We ran r²SCAN+rVV10 on TlNbOBr4 (space group C2) (at 4 GPa) and found that its V/N is 23.9 A^3/atom.

When ScPd5S (space group P4/mmm) is calculated with LDA, the V/N is 14.8 A^3/atom.

When Cu4Sn (space group I4/m) is calculated with PET-MAD-S 1.6 (machine-learned potential), the V/N is 13.6 A^3/atom.

When ScAlSi (space group Cmcm) is calculated with HSE06, the V/N is 17.2 A^3/atom.

We ran r²SCAN on B19 WIr (space group Pmma) ((010) biaxial strain, ε = -1.5%) and found that its V/N is 14.6 A^3/atom. In experiments on unstrained WIr (Pmma), the volume is 14.78 Å³/atom (diffraction).

We ran vdW-DF2 on Zn5S3Se2 (space group Cm) and found that its V/N is 23.1 A^3/atom.

We ran rMS-RPBEl on In2BP3 (space group Imm2) and found that its V/N is 20.5 A^3/atom.

We ran r²SCAN+SOC on Ta7NbPt4 (space group I4mm) and found that its V/N is 17.1 A^3/atom.

When KTl2InBr4 (space group P2/m) is calculated with PET-MAD-S 1.6 (machine-learned potential), the V/N is 36.8 A^3/atom.

When Au2Cu (space group C2/m) is calculated with r²SCAN, the V/N is 15.6 A^3/atom.

When Sc2S3 (space group C2/m) is calculated with r²SCAN, the V/N is 21.4 A^3/atom.

We ran r²SCAN on Cu2HgSnSe2STe (space group Cm) and found that its V/N is 25.1 A^3/atom.

We ran SOGGA on Ag2Al (space group Cmcm) and found that its V/N is 15.9 A^3/atom.

We ran r²SCAN on SnSiGe2 (space group R3m) (-3% biaxial strain in the (0001) plane) and found that its V/N is 23.7 A^3/atom.

When ZrTi2S2Se4 (space group C2/m) is calculated with rVV10, the V/N is 22.8 A^3/atom.

We ran r²SCAN+rVV10 on Sr2AgAuPd2Si4 (space group C222) and found that its V/N is 19.0 A^3/atom.

When LaMg (space group Cmcm) is calculated with r²SCAN, the V/N is 32.0 A^3/atom. When LaMg (Pm-3m) is measured, the volume is 31.29 Å³/atom (diffraction).

When Pt2CuAl (space group Pmmm) is calculated with SCAN, the V/N is 13.3 A^3/atom.

When BaPtCuZn (space group R3m) is calculated with SevenNet-l3i5 (machine-learned potential), the V/N is 24.2 A^3/atom.

We ran HSE06 on RuGe2 (space group C2/m) (-0.5% uniaxial strain parallel to [100]) and found that its V/N is 15.3 A^3/atom.

When GaAl2Sb3 (space group Imm2) is calculated with r²SCAN, the V/N is 29.3 A^3/atom.

We ran PET-OMat-S (machine-learned potential) on ScPtNiSn (space group F-43m) and found that its V/N is 16.8 A^3/atom.

We ran r²SCAN on Ga4Te3Se3 (space group P1) (at a pressure of 4 GPa) and found that its V/N is 26.1 A^3/atom.

When LaLuAg2Cu2Zn6 (space group Imm2) (+1.6% biaxial strain in the (010) plane) is calculated with SevenNet-l3i5 (machine-learned potential), the V/N is 18.2 A^3/atom.

When SbNO (space group P32) is calculated with MACE-MPA-0 (machine-learned potential), the V/N is 19.2 A^3/atom.

When YVO4 (space group I41/amd) (+0.5% uniaxial strain parallel to [001]) is calculated with r²SCAN, the V/N is 13.4 A^3/atom. Measurements on unstrained YVO4 (I41/amd) find a volume of 13.28 Å³/atom (diffraction).

When Cd5SSe3Te (space group I4mm) is calculated with HSE06, the V/N is 23.8 A^3/atom.

When Mg3GaN (space group Pm-3m) is calculated with LDA, the V/N is 14.9 A^3/atom.

When ZrSnPt3Se10 (space group P3m1) (at a pressure of 6 GPa) is calculated with HSE06+D3(BJ), the V/N is 19.4 A^3/atom.

We ran AM05 on Zr3TaC (space group Pm-3m) and found that its V/N is 18.3 A^3/atom.

When Ti2AgCu (space group P4mm) is calculated with r²SCAN, the V/N is 15.5 A^3/atom.

We ran r²SCAN on AlNbO4 (space group P2/c) ((100) biaxial strain, ε = +1%) and found that its V/N is 10.1 A^3/atom.